Computed values

tetragonal Al₃PAs₂ (I-4m2), (100) face, 8.0 Å film by PBEsol+D3(BJ) (remark: doubtful: it includes the strain energy of another functional's geometry) → surface energy γ 1.15 J m-2
tetragonal MoCoNiCu (I-4m2) by DFT (PBE) → calculated band gap 0.00 eV
rhombohedral ordered PbS₀.₅Se₀.₅ (R-3m), (11-20) face, 4.2 Å film by DFT (PBEsol) → ionization potential 4.83 eV
normal spinel magnesium indium oxide by DFT (PBE) → volume per atom 13.2 Å³/atom
rhombohedral ordered In₀.₄Ga₀.₄Al₀.₂As (R3m) by DFT (LDA) → calculated band gap 0.00 eV
monoclinic ordered Hf₀.₂₅Zr₀.₅Ti₀.₂₅O₂ (Pm), neutral V_O defect (site 6 of 8), 24-atom cell by DFT (PBEsol) → maximum host-atom displacement 0.122 Å
HfSn₃S₆Se₂, free-standing 2D crystal by rev-vdW-DF2 → conduction band minimum below the vacuum level 6.12 eV
rhombohedral NiPt (R-3m), (11-20) face, 6.8 Å film by DFT (PBE) → work function 4.80 eV
orthorhombic silicon disulfide, neutral V_S defect, 36-atom cell, S-rich by MACE-MPA-0+D3(BJ) (machine-learned potential) → E_f 3.02 eV
PdSb2 (Pa-3) by DFT (PBEsol) → mean density of states in a window of roughly ±0.4 eV centred on E_F 0.377 states/eV per atom
orthorhombic TiNbSi₄ (Amm2), (010) face, 5.3 Å film by DFT (r2SCAN) → calculated band gap 0.00 eV
ferroelectric orthorhombic zirconia, neutral V_O defect (3-fold site), 24-atom cell by HSE06@PBE → calculated widest band gap in the vicinity of the Fermi level 3.666 eV, calculated HOMO-LUMO energy gap ΔE_HL 1.748 eV; vs measured: ZrO2 (phase not stated): band gap = 5.8 eV (gate oxide)
θ-alumina by DFT (r2SCAN) → calculated widest band gap in the vicinity of the Fermi level 5.473 eV, calculated HOMO-LUMO energy gap ΔE_HL 5.473 eV; vs measured: band gap = 7.4 eV (θ)
monoclinic ZnGeO₂ (Pm) by DFT (PBEsol) → Debye temperature (elastic) 258.9 K
β-manganese dioxide, neutral V_O defect, 24-atom cell by DFT (PBEsol) → mean outward displacement of first-shell atoms from the defect site 0.084 Å, maximum host-atom displacement 0.145 Å
rhombohedral Hf₃S₅Se (R3), free-standing 2D crystal, 3 layers by HSE06@PBE → calculated smallest direct gap 2.483 eV; vs measured: bulk Hf3S5Se (alloy, P-3m1): band gap = 1.73 eV (300 K, optical absorption edge)
CaFeSi2O6 (C2/c), N substituting for O (site 1 of 3), 8.33% N by PBE+U → calculated HOMO-LUMO energy gap ΔE_HL 1.132 eV
In4P3As (Amm2) by PBE0@PBE → calculated band gap 1.48 eV
hexagonal NbMoS₄ (P-6m2), neutral V_Nb defect, 24-atom cell by DFT (PBE) → mean density of states in a window of roughly ±0.4 eV centred on E_F 0.275 states/eV per atom
monoclinic zinc metastannate (C2/m) by DFT (PBE) → lattice constant a 11.42 Å, unit cell dimension b 3.250 Å, lattice constant c 8.436 Å
wurtzite aluminum phosphide, (11-20) face, 5.8 Å film by DFT (LDA) (remark: doubtful: it includes the strain energy of another functional's geometry) → surface energy γ 1.06 J m-2
tetragonal CdZn₂S₃ (I-4m2), (100) face, 3.9 Å film by PBE+rVV10L → ionization potential 5.97 eV
cubic BaTaO₃ (Pm-3m) by DFT (LDA) → mean density of states in a window of roughly ±0.4 eV centred on E_F 0.218 states/eV per atom
monoclinic Mg₂Hg₃ZnTe₆ (Cm) by DFT (LDA) → mean interatomic distance between magnesium and its 4 nearest neighbouring atoms 2.752 Å